{"formula": "Rh4Pd", "case": "(001)-oriented slab, about 14 Å thick ({110} on the underlying cubic axes)", "xc": "hybrid DFT (HSE06)", "D(E) averaged from about 0.2 eV below to about 0.2 eV above EF [states/eV per atom]": 1.040}
{"formula": "FrPbCO3F", "sg": "P-6m2", "case": "(11-20)-oriented surface, 13.5 Å film", "xc": "hybrid DFT (HSE06)", "remark": "doubtful: the cells may differ in a second way, such as a distortion that only some of them made, so their differences needn't come from the stated change", "computed energy gap [eV]": 4.65}
{"formula": "CsAg3F6", "sg": "P1", "case": "neutral vacant fluorine site (VF) (site 5 of 6), 30-atom cell", "xc": "DFT (r2SCAN)", "average outward displacement of the defect's nearest neighbors [Å]": 0.038, "max. displacement of host atoms [Å]": 0.695}
{"formula": "chalcostibite CuSbS2", "case": "chromium incorporated on the copper sublattice (CrCu), 1 in 8", "xc": "r2SCAN+rVV10", "remark": "doubtful: it includes the strain energy of another functional's geometry", "substitutional energy [eV]": 0.22}
{"formula": "ordered Sb2Se1.5Te1.5", "case": "isolated sheet", "xc": "PBE0@PBE", "remark": "doubtful", "VBM depth below vacuum [eV]": 5.73}
{"formula": "VCo5Zn2", "sg": "I4/mmm", "case": "neutral vacant cobalt site (Va(Co)) (next to 6 Co, 2 V and 4 Zn), 32-atom cell", "xc": "DFT (r2SCAN)", "remark": "doubtful", "D(E) averaged from about 0.4 eV below to about 0.4 eV above EF [states/eV per atom]": 0.654, "spin polarization near EF [%]": -59.53, "cell spin magnetic moment [μB]": 20.72, "maximum spin magnetic moment on a single atom [μB]": 1.609}
{"formula": "CaLa2Bi9", "sg": "P4/mmm", "case": "neutral hydrogen interstitial (H(i)), 24-atom cell, from the pure elements", "xc": "r2SCAN+rVV10", "formation energy E_f [eV]": 1.01}
{"formula": "CoCu2Al", "sg": "R3m", "case": "(11-20)-oriented surface, 6.5 Å film", "xc": "DFT (PBEsol)", "D(E) averaged from about 0.2 eV below to about 0.2 eV above EF [states/eV per atom]": 0.687, "spin polarization near EF [%]": -40.71, "maximum spin magnetic moment on a single atom [μB]": 1.536}
{"formula": "Fe7InN2", "sg": "Fm-3m", "case": "silicon incorporated on the indium sublattice (SiIn), 1 in 4", "xc": "DFT (PBEsol)", "substitutional energy [eV]": -1.93}
{"formula": "RaAlO6I", "sg": "P312", "xc": "DD-r2SCANH", "computed maximum gap around the Fermi energy [eV]": 6.097, "computed occupied-unoccupied gap [eV]": 6.097}
{"formula": "MgSc3Ni2", "sg": "P4/mmm", "xc": "DFT-LDA", "remark": "doubtful: it includes the strain energy of another functional's geometry", "formation energy from the elements [eV atom⁻¹]": -0.35}
{"formula": "Nb2WMo", "sg": "F-43m", "case": "neutral Nb vacancy (next to 4 Mo and 4 Nb), 32-atom cell, from the pure elements", "xc": "rMS-RPBEl", "remark": "doubtful: it includes the strain energy of another functional's geometry", "formation energy E_f [eV]": 3.57}
{"formula": "Ni4Zn", "sg": "I4/m", "xc": "DFT-LDA", "computed energy gap [eV]": 0.00}
{"formula": "NbPo2H", "sg": "R3m", "case": "isolated sheet, 2 layers", "xc": "HISS", "computed energy gap [eV]": 1.44}
{"formula": "LiCd2GaSe4", "sg": "I-42m", "xc": "DFT (PBEsol)", "static dielectric constant κ": 9.8}
{"formula": "Rb5Co2O4", "sg": "P-1", "xc": "DFT (r2SCAN)", "unit-cell parameter a [Å]": 6.984, "b-axis lattice constant [Å]": 9.227, "unit-cell parameter c [Å]": 9.555}
{"formula": "ordered Sr0.5Ca0.5Si0.75Ge0.25N", "sg": "Pm", "xc": "DFT (PBEsol)", "D(E) averaged from about 0.4 eV below to about 0.4 eV above EF [states/eV per atom]": 0.195}
{"formula": "SrZn3", "sg": "R-3m", "case": "(11-20)-oriented surface, 4.3 Å film", "xc": "r2SCAN+SOC", "D(E) averaged from about 0.2 eV below to about 0.2 eV above EF [states/eV per atom]": 0.791}
{"formula": "Rh6NiAl5", "sg": "Cmmm", "case": "(010)-oriented surface, 18.8 Å film", "xc": "hybrid DFT (HSE06)", "D(E) averaged from about 0.2 eV below to about 0.2 eV above EF [states/eV per atom]": 0.163, "spin polarization near EF [%]": -3.63, "maximum spin magnetic moment on a single atom [μB]": 1.411}
{"formula": "Ga2Te5", "sg": "I4/m", "xc": "N12-SX", "computed energy gap [eV]": 1.61, "expt.": "Ga2Te5 (I4/m): smallest direct gap = 1.36 eV (film, optical absorption corrected for scattering)"}
{"formula": "Ta5W", "sg": "P4/mmm", "case": "(110)-oriented surface, 9.2 Å film", "xc": "DFT (r2SCAN)", "WF [eV]": 4.85}
{"formula": "Y6ZnGeN8", "sg": "P-42m", "case": "silicon incorporated on the germanium sublattice (SiGe), 1 in 4", "xc": "hybrid DFT (HSE06)", "substitutional energy [eV]": -1.90}
{"formula": "Na16Ba6N", "sg": "Im-3m", "case": "neutral hydrogen interstitial (H(i)), 46-atom cell, from the pure elements", "xc": "SG4", "remark": "doubtful: it includes the strain energy of another functional's geometry", "formation energy E_f [eV]": -0.69}
{"formula": "ordered Hg0.125Zn0.875Se0.125Te0.875", "sg": "Pm", "case": "antimony incorporated on the tellurium sublattice (SbTe) (site 3 of 7), 1 in 14", "xc": "DFT (r2SCAN)", "substitutional energy [eV]": 1.24}
{"formula": "PbSnS2", "sg": "C2/m", "case": "(010) surface, 12.3 Å film", "xc": "DFT (r2SCAN)", "remark": "doubtful: the cells may differ in a second way, such as a distortion that only some of them made, so their differences needn't come from the stated change", "E_vac − E_CBM [eV]": 3.36}
{"formula": "DyTi2Ga4", "sg": "I4/mmm", "xc": "DFT (r2SCAN)", "remark": "doubtful: it includes the strain energy of another functional's geometry", "formation energy from the elements [eV atom⁻¹]": -0.58}
{"formula": "KSr2InBr6", "sg": "R3", "case": "Te substituting for Br (site 1 of 2), 1 in 18", "xc": "hybrid DFT (HSE06)", "computed maximum gap around the Fermi energy [eV]": 2.401, "computed occupied-unoccupied gap [eV]": 1.233, "cell spin magnetic moment [μB]": 1, "maximum spin magnetic moment on a single atom [μB]": 0.286}
{"formula": "CuZnGaSe3", "sg": "Cm", "case": "(010)-oriented surface, 7.9 Å film", "xc": "DFT (r2SCAN)", "VBM depth below vacuum [eV]": 5.30}
{"formula": "TaZn7", "sg": "Fm-3m", "xc": "hybrid DFT (HSE06)", "D(E) averaged from about 0.4 eV below to about 0.4 eV above EF [states/eV per atom]": 0.253}
{"formula": "LaHCl2", "sg": "Cmcm", "xc": "HSE06+D3", "computed energy gap [eV]": 5.79}
{"formula": "EuH2", "sg": "Pnma", "xc": "mBEEF", "maximum spin magnetic moment on a single atom [μB]": 6.715}
{"formula": "Zr3Ta5C8", "sg": "C2/m", "case": "neutral vacant tantalum site (VTa) (site 3 of 3), 48-atom cell, from the pure elements", "xc": "DFT (PBEsol)", "formation energy E_f [eV]": 7.66}